Calculated properties

GGA-PBEsol run on ZrMoIr2Si2 (Pmc21, No. 26) finished: theoretical bandgap energy = 0.00 eV
rigid-ion Morse (force field) run on ZrSnGeSiO8 (Imm2) (remark: doubtful: the cell and its end members may not have kept one structure) finished: mixing enthalpy with respect to Imm2 Sn2GeSiO8 and Imm2 Zr2GeSiO8 = 1.186 meV/atom
GGA-PBE run on WReMoS6, sheet finished: workfunction = 3.97 eV
DFT-LDA run on Cd3InGaGeO8 (Cm) finished: electron effective mass = 0.17 m₀
GGA-PBEsol run on rutile tungsten(IV) oxide (100) surface (P42/mnm, No. 136), 5.0 Å thick film finished: workfunction = 6.27 eV [experiment: WO2 (P21/c): work function = 4.95 eV]
PET-MAD-S 1.6 (machine-learned potential) run on ordered CdSe0.125S0.375Te0.5 (P3m1, No. 156) finished: stiffness matrix element C44 = 9.24 GPa, highest Γ-point phonon frequency of the simulation cell = 255.3 cm⁻¹, mixing enthalpy with respect to P3m1 Cd2STe and P3m1 Cd2SeTe = 0.169 meV/atom, νH = 0.374, vL (polycrystal) = 3.377 km s⁻¹, transverse acoustic velocity vT in polycrystalline form = 1.514 km s⁻¹
GGA-PBEsol run on LiSi2N3 (Cmc21, No. 36) finished: theoretical bandgap energy = 4.99 eV [experiment: optical gap = 6.4 eV (the energy of exciton creation, at an unstated temperature, by diffuse reflectance)]
GGA-PBE run on MnNbO4 (I-4m2), (100) surface, 3.9 Å film finished: IP = 6.62 eV
GGA-PBEsol run on delta-tungsten mononitride (11-20) surface (P-6m2, No. 187), 5.7 Å thick film finished: D(E) averaged from about 0.2 eV below to about 0.2 eV above EF = 0.336 states/eV per atom
HSE06@PBE run on rocksalt barium monoselenide (110) surface, 18.9 Å thick film finished: E_vac − E_CBM = 2.03 eV [experiment: BaSe (cubic, Fm-3m): electron affinity = 0.95 eV (298 K)]
r2SCAN meta-GGA run on HfTiGe2Si2 (F222), Zr substituting for Ti, 1 in 6 finished: substitution energy E_sub = -0.31 eV
GGA-PBEsol run on ordered Si0.5Ge0.5C (110) surface (P4/mmm, No. 123), 4.2 Å thick film finished: workfunction = 4.65 eV
GGA-PBEsol run on Cd2ZnS2Se (010) surface (Imm2, No. 44), 18.2 Å thick film finished: IP = 5.72 eV
HSE06 hybrid DFT run on rock-salt BaS (Fm-3m) finished: theoretical largest energy gap near the Fermi level = 3.008 eV, theoretical highest occupied to lowest unoccupied eigenvalue gap = 3.008 eV [experiment: band gap = 3.88 eV]
HSE06@PBE run on NaYS2 (sodium yttrium sulfide) (R-3m, No. 166), (11-20) surface, 3.9 Å thick film finished: E_vac − E_CBM = 2.15 eV
GGA-PBEsol run on Sn2GeSeTe2 (11-20) surface (P3m1, No. 156), 4.3 Å thick film finished: surface energy per unit area = 0.27 J/m²
rSCAN run on CrSiS3, free-standing 2D crystal (remark: not the ground state) finished: net magnetic moment μ = 0.60 Bohr magnetons per atom
HSE06 hybrid DFT run on ordered AlAs0.25Sb0.75 (Cm, No. 8), neutral aluminum-site vacancy (site 4 of 4), simulation box of 32 atoms finished: net μ_spin per cell = 1 μB, largest single-site spin moment (m_max) = 0.168 μB
PET-OMat-S (machine-learned potential) run on SnSiC2 (R3m) finished: formation enthalpy = 0.40 eV/atom
GGA-PBE run on B20 cobalt monosilicide, neutral silicon-site vacancy, simulation box of 32 atoms (remark: doubtful: the moment doesn't fit the electron count, so bands are partly filled on this k-mesh) finished: net μ_spin per cell = 3.573 μB, largest single-site spin moment (m_max) = 0.378 μB
HSE06 hybrid DFT run on ordered Cd0.5Hg0.5Se0.5Te0.5 (P3m1, No. 156), neutral selenium-site vacancy, simulation box of 36 atoms finished: theoretical largest energy gap near the Fermi level = 0.942 eV, theoretical highest occupied to lowest unoccupied eigenvalue gap = 0.942 eV
rVV10 run on Sn2PtS3Se3 (Cm, No. 8), free-standing 2D crystal, 2 ML finished: electron effective mass = 1.14 m₀
DFT-LDA run on Ti2CN (P-3m1), (10-10) surface, 10.4 Å film (remark: doubtful: it includes the strain energy of another functional's geometry) finished: surface energy per unit area = 2.84 J/m²
HSE06@PBE run on zincblende gallium monoarsenide (110) surface (F-43m, No. 216), 16.3 Å thick film finished: IP = 5.25 eV [experiment: ionisation energy = 5.4 eV (single crystal, (110) face, cleaved surface, photoelectric yield spectra)]
PBE+D4 run on ordered Sb2Se1.5Te1.5 (P-1, No. 2), neutral antimony-site vacancy (next to 2 Se and 4 Te), simulation box of 30 atoms finished: theoretical largest energy gap near the Fermi level = 0.235 eV, theoretical highest occupied to lowest unoccupied eigenvalue gap = 0.000 eV [experiment: undoped Sb2Se1.5Te1.5 (alloy): optical gap = 0.09 eV (optical properties)]
HSE06@PBE run on ordered Cd0.75Zn0.25Se (P-43m, No. 215) finished: theoretical bandgap energy = 1.43 eV
GGA-PBE run on CoCu2 (I4/mmm), (100) surface, 6.1 Å film finished: surface energy per unit area = 2.21 J/m²
GGA-PBE run on B2 CoTi (Pm-3m, No. 221) (remark: doubtful) finished: D(E) averaged from about 0.2 eV below to about 0.2 eV above EF = 1.002 states/eV per atom, spin polarisation of the electronic states near the Fermi level = 26.32 %
GGA-PBEsol run on CoRuGeSi (110) surface (P4mm, No. 99), 8.8 Å thick film finished: workfunction = 4.82 eV
r2SCAN+SOC run on W3GeSi5 (Fmm2), (010) surface, 13.7 Å film finished: D(E) averaged from about 0.2 eV below to about 0.2 eV above EF = 0.388 states/eV per atom
HSE06@PBE run on SrIn2SbP (P63mc, No. 186) (remark: doubtful: the gap is so narrow that the bands may be crossed or inverted) finished: theoretical bandgap energy = 0.11 eV
DFT-LDA run on Ni2TlS2 (I4/mmm), (100) surface, 7.4 Å film finished: workfunction = 4.71 eV